Calculated properties

[PBEsol] Ge3Hf5 (P6_3/mcm, no. 193), substitutional vanadium impurity at the Ge site, 1 in 12 (remark: doubtful): energy of substitution = 2.68 eV
[LDA] MgMn2Rh3 (P4/mmm, no. 123): density of states within about 0.2 eV of the Fermi energy = 0.873 states/eV per atom, near-EF spin polarization = 72.02 %, largest atomic spin magnetic moment = 3.161 μB
[HSE06] AlIn3P3Sb (Cm, no. 8), point defect As_Sb, 1 in 4: calculated maximum gap around the Fermi energy = 1.198 eV, calculated E_LUMO − E_HOMO = 1.198 eV
[r²SCAN] GaNaTe2 (I-42d, no. 122), point defect Ge_Ga, 1 in 8: energy of substitution = 1.59 eV
[MS-PBEl] B4Co4La(001) surface (P4_2/n, no. 86), 5.6 Å film (remark: doubtful: it includes the strain energy of another functional's geometry): surface energy per unit area = 2.62 J/m²
[optB88-vdW] Cl2Lu2Sn (P-3m1, no. 164): V/N = 26.9 A^3/atom
[MS-B86bl] AsBeHSr(11-20) surface (P3m1, no. 156), 9.9 Å film: ionization potential = 3.98 eV
[HSE12] Hf3OZr (Pm-3m, no. 221), point defect N_O, 25% N: density of states within about 0.4 eV of the Fermi energy = 0.506 states/eV per atom
[r²SCAN] CrMoN4Ti2(11-20) surface (P3m1, no. 156), 4.2 Å film: work function Φ = 3.62 eV
[HLE16] SrInClBr2 (P21/m), neutral Cl vacancy, 30-atom cell (remark: doubtful: a label or description may not fit the structure that was computed): largest atomic spin magnetic moment = 0.142 μB
[PBEsol] Y6BiSe5 (C2/m), neutral N interstitial, 36-atom cell: density of states within about 0.4 eV of the Fermi energy = 0.407 states/eV per atom
[TPSS] Al7C4GeO4 (Cm, no. 8), close pair: calculated maximum gap around the Fermi energy = 0.415 eV, calculated E_LUMO − E_HOMO = 0.000 eV
[r²SCAN] chalcopyrite As2MgSi: a = 5.919 angstrom, length of lattice vector c = 10.68 angstrom [experimental value: a = 5.908, c = 10.6 Å]
[PBEsol] Hf3Si, (111) film, about 7 Å thick, with Ti for the outermost Hf: density of states within about 0.2 eV of the Fermi energy = 1.470 states/eV per atom, near-EF spin polarization = 4.02 %, largest atomic spin magnetic moment = 0.202 μB
[PBEsol] Hf2Zr2S5Te3, sheet: density of states within about 0.4 eV of the Fermi energy = 0.165 states/eV per atom
[LDA+SOC] U2PN2 (P-3m1): calculated energy band gap = 0.00 eV
[PET-MAD-S 1.6 (machine-learned potential)] AuBaMg (P-6m2, no. 187), point defect La_Ba, 1 in 8: energy of substitution = 0.28 eV
[HSE06] AlCuPt2 (Pmmm, no. 47), point defect V_Pt⁰, 32-atom cell: density of states within about 0.4 eV of the Fermi energy = 0.200 states/eV per atom
[PET-MAD-S 1.6 (machine-learned potential)] Cs2KIrF6 (Fm-3m): isotropic aggregate VP = 3.459 km s⁻¹, speed of sound (shear waves, polycrystal) = 1.939 km s⁻¹, Debye temperature (elastic) = 241.4 K
[HSE06] BiPdSe (P3m1, no. 156), point defect V_Se⁰, 27-atom cell, from the pure elements (remark: doubtful: it includes the strain energy of another functional's geometry): defect formation enthalpy ΔHf = 1.26 eV
[r2SCAN+SOC] V4AuSiC2 (P-6m2), neutral C-on-Si antisite, 32-atom cell: density of states within about 0.4 eV of the Fermi energy = 0.647 states/eV per atom
[r2SCAN-L] Co5Pd3 (Amm2, no. 38): density of states within about 0.4 eV of the Fermi energy = 0.878 states/eV per atom, near-EF spin polarization = -69.73 %, largest atomic spin magnetic moment = 1.915 μB
[PET-OMAD-S (machine-learned potential)] CdGaSbSe (R3m), (11-20) surface, 15.1 Å film: surface energy per unit area = 0.40 J/m²
[PET-MAD-S 1.6+D3(BJ) (machine-learned potential)] At2Cd (R-3m, no. 166), two-dimensional crystal, 3 layers: cleavage energy Ecl = 0.27 J/m²
[r2SCAN+D3(BJ)] Cd4Te5Zn (Cm, no. 8), point defect V_Cd⁰ (site 4 of 4), 30-atom cell, from the pure elements (remark: doubtful): defect formation enthalpy ΔHf = 2.76 eV
[PBEsol] CoFe4Ga2(0001) surface (R-3m, no. 166), 11.6 Å film: density of states within about 0.2 eV of the Fermi energy = 0.899 states/eV per atom, near-EF spin polarization = -29.22 %, largest atomic spin magnetic moment = 2.678 μB
[HSE06] Ca4FeO5(100) surface (I4/m, no. 87), 11.0 Å film: EA = 1.00 eV
[HSEsol] Hf2Ru(101) surface (P4/mmm, no. 123), 12.3 Å film: density of states within about 0.2 eV of the Fermi energy = 0.551 states/eV per atom
[BLYP] Hf6MnSn2 (P-62m), Bi substituting for Sn, 1 in 6 (remark: doubtful: it includes the strain energy of another functional's geometry): energy of substitution = 0.49 eV
[mBEEF] AlPt4Sr2Zn3 (P-4m2, no. 115), point defect V_Zn⁰ (4-fold site), 40-atom cell, from the pure elements (remark: doubtful: it includes the strain energy of another functional's geometry): defect formation enthalpy ΔHf = 1.69 eV
[MACE-MPA-0+D3(BJ) (machine-learned potential)] Hf3S6Se4Zr2 (P3m1, no. 156), point defect V_Hf⁰ (next to 6 S), 45-atom cell, from the pure elements: defect formation enthalpy ΔHf = 6.80 eV
[r²SCAN] HfSe4Sn, two-dimensional crystal: a = 3.773 angstrom, lattice parameter b = 6.678 angstrom, average nearest-neighbor distance = 2.684 angstrom, thickness d from the bottommost to the topmost atom = 3.134 angstrom, average nearest-neighbor distance around Hf (CN = 6) = 2.684 angstrom